{"compound": "zinc-blende GaAs", "space_group": "F-43m", "method": "PET-OMat-S (machine-learned potential)", "V/N [Å3/atom]": 23.8, "experiment": "volume 22.59 Å³/atom (diffraction)"}
{"compound": "rhombohedral intermetallic MgLu", "space_group": "R-3m, no. 166", "method": "PET-OMAD-S (machine-learned potential)", "B0 [GPa]": 47}
{"compound": "rock-salt calcium sulfide", "system": "at 2 GPa", "method": "GW (G₀W₀@LDA)", "calculated band gap [eV]": 4.03, "experiment": "CaS (Fm-3m) at ambient pressure: band gap 4.4 eV"}
{"compound": "LiF", "space_group": "Fm-3m", "method": "GGA-PBEsol", "V/N [Å3/atom]": 8.0, "experiment": "volume 8.17 Å³/atom (diffraction)"}
{"compound": "SrPd2As2", "space_group": "I4/mmm", "method": "GGA-PBEsol", "elastic constant C33 [GPa]": 141.4, "elastic constant C44 [GPa]": 43.88, "Poisson's ratio (Voigt–Reuss–Hill average)": 0.321, "vL (polycrystal) [km/s]": 4.299, "speed of sound (shear waves, polycrystal) [km/s]": 2.208, "elastic Debye temperature θD [K]": 273.9, "experiment": "Debye temperature 298 K (ThCr2Si2-type, collapsed tetragonal, single crystal, calorimetric, low-temperature heat capacity)"}
{"compound": "hexagonal tungsten vanadium carbide (WVC2)", "space_group": "P-6m2, no. 187", "method": "GGA-PBEsol", "direction-averaged ρλ [10⁻¹⁶ Ω m²]": 9.788, "in-plane ρλ product [10⁻¹⁶ Ω m²]": 8.539, "c-axis resistivity–mean free path product [10⁻¹⁶ Ω m²]": 13.83, "Poisson's ratio (Voigt–Reuss–Hill average)": 0.250, "vL (polycrystal) [km/s]": 7.532, "speed of sound (shear waves, polycrystal) [km/s]": 4.349}
{"compound": "tetragonal B2NP", "space_group": "P-4m2, no. 115", "system": "+1% uniaxial strain along [001], other dimensions held", "method": "GGA-PBE", "calculated band gap [eV]": 0.56}
{"compound": "WVN2", "space_group": "P-6m2", "method": "GGA-PBEsol", "remark": "without LO-TO splitting", "highest optical phonon frequency at Γ [cm^-1]": 638}
{"compound": "Sb4C3", "space_group": "R-3m", "method": "GGA-PBEsol", "lowest optical phonon frequency at Γ (imaginary shown as negative) [cm^-1]": -340.5}
{"compound": "rock-salt magnesium selenide", "space_group": "Fm-3m, no. 225", "method": "GW (G₀W₀@PBE)", "calculated band gap [eV]": 3.03, "experiment": "MgSe (zinc blende, F-43m): band gap 4.05 eV (300 K)"}
{"compound": "InCu2Sb", "space_group": "P-6m2", "method": "GGA-PBEsol", "elastic Debye temperature θD [K]": 281.1}
{"compound": "cristobalite-type BPO4", "space_group": "I-4", "method": "r2SCAN meta-GGA", "remark": "doubtful", "hole conductivity effective mass (directional harmonic mean) [mₑ]": 3.624}
{"compound": "B1 barium oxide", "system": "at 3 GPa", "method": "DFT-LDA", "shear modulus (VRH average) [GPa]": 42.58, "E_VRH [GPa]": 111.9, "elastic constant C11 [GPa]": 184.4, "elastic constant C12 [GPa]": 57.76, "elastic constant C44 [GPa]": 32.48, "experiment": "BaO (Fm-3m) at ambient pressure: C11 126.1 GPa (experimental value quoted from Madelung's handbook), C12 50 GPa (experimental value quoted from Madelung's handbook), C44 35.5 GPa (single crystal, 293 K, ultrasonic); BaO (cubic, Fm-3m) at ambient pressure: shear modulus 36 GPa (single crystal, 298 K, Hill average from single-crystal moduli)"}
{"compound": "L11 CuPt", "system": "at 6 GPa", "method": "MEAM (force field)", "V/N [Å3/atom]": 13.4}
{"compound": "tetragonal Al2SbP", "space_group": "P-4m2, no. 115", "method": "GGA-PBE", "speed of sound (shear waves, polycrystal) [km/s]": 3.260, "elastic Debye temperature θD [K]": 368.0}
{"compound": "B2 ZnY", "system": "+1% biaxial strain in the (001) plane", "method": "AM05", "V/N [Å3/atom]": 22.1, "experiment": "unstrained ZnY (Pm-3m): volume 22.90 Å³/atom (diffraction)"}
{"compound": "D022 vanadium trialuminide", "method": "GGA-PBEsol", "remark": "without LO-TO splitting", "highest optical phonon frequency at Γ [cm^-1]": 392}
{"compound": "NbMo", "space_group": "Cmme", "method": "vdW-DF", "lowest optical phonon frequency at Γ (imaginary shown as negative) [cm^-1]": 98.45}
{"compound": "trigonal zirconium tungsten nitride (ZrWN)", "space_group": "P3m1, no. 156", "method": "GGA-PBEsol", "direction-averaged ρλ [10⁻¹⁶ Ω m²]": 13.33, "in-plane ρλ product [10⁻¹⁶ Ω m²]": 13.74, "c-axis resistivity–mean free path product [10⁻¹⁶ Ω m²]": 12.58, "Poisson's ratio (Voigt–Reuss–Hill average)": 0.283, "vL (polycrystal) [km/s]": 5.957, "speed of sound (shear waves, polycrystal) [km/s]": 3.275}
{"compound": "SiC", "space_group": "P3m1", "system": "-2% uniaxial strain along [1-100]", "method": "HSE06 hybrid DFT", "calculated band gap [eV]": 1.25, "experiment": "unstrained SiC (phase not stated): band gap 3.2 eV"}
{"compound": "tetragonal Cd2SSe", "space_group": "P-4m2, no. 115", "system": "-0.8% biaxial strain in the (001) plane", "method": "GGA-PBE", "hole conductivity effective mass (directional harmonic mean) [mₑ]": 0.207, "E_strained − E_unstrained [meV per atom]": 0.574, "⟨σ∥⟩ (tension positive) [GPa]": -0.369}
{"compound": "orthorhombic Si2CSn", "space_group": "Fmm2, no. 42", "method": "rev-vdW-DF2", "calculated band gap [eV]": 0.00}
{"compound": "L12 YPt3", "space_group": "Pm-3m, no. 221", "method": "GGA-PBE", "V/N [Å3/atom]": 17.5, "experiment": "volume 16.84 Å³/atom (diffraction)"}
{"compound": "tetragonal intermetallic TiNbMoAl5", "space_group": "P4/mmm, no. 123", "method": "r2SCAN meta-GGA", "unit-cell parameter a [Å]": 3.915, "cell length c [Å]": 8.219, "theoretical density [g cm⁻³]": 4.899, "avg. NN distance rNN [Å]": 2.768}
{"compound": "delafossite copper aluminum oxide", "space_group": "R-3m, no. 166", "method": "HSE03", "calculated band gap [eV]": 3.24}
{"compound": "zinc-blende cadmium selenide", "space_group": "F-43m, no. 216", "method": "GGA-PBEsol", "remark": "without LO-TO splitting", "highest optical phonon frequency at Γ [cm^-1]": 167, "experiment": "zone-centre TO phonon 169 cm⁻¹ (zincblende, 300 K)"}
{"compound": "hcp magnesium", "method": "PW91", "V/N [Å3/atom]": 22.9, "experiment": "volume 23.79 Å³/atom (diffraction)"}
{"compound": "D022 tantalum trialuminide", "system": "at 9 GPa", "method": "r2SCAN meta-GGA", "density of states within about 0.2 eV of the Fermi energy [states/eV per atom]": 0.122}
{"compound": "cubic Hg4Te3Se", "space_group": "P-43m, no. 215", "method": "PBE+D3(BJ)", "V/N [Å3/atom]": 33.7}
{"compound": "cubic intermetallic NbVIr6", "space_group": "Fm-3m, no. 225", "method": "GGA-PBEsol", "theoretical density [g cm⁻³]": 18.99, "avg. NN distance rNN [Å]": 2.717, "unit-cell parameter a [Å]": 7.684, "average distance d_avg from Nb to the 12 nearest atoms [Å]": 2.717, "average distance d_avg from V to the 12 nearest atoms [Å]": 2.717}
{"compound": "InVNAs", "space_group": "R3m", "method": "GGA-PBEsol", "remark": "doubtful", "density of states within about 0.2 eV of the Fermi energy [states/eV per atom]": 0.793, "average vF [10⁵ m/s]": 3.611}
{"compound": "MgHgS2", "space_group": "P-4m2", "system": "-1% uniaxial strain along [001]", "method": "PET-MAD-S 1.6+D3(BJ) (machine-learned potential)", "E_strained − E_unstrained [meV per atom]": 0.152, "σ (uniaxial, tension positive) [GPa]": -0.199}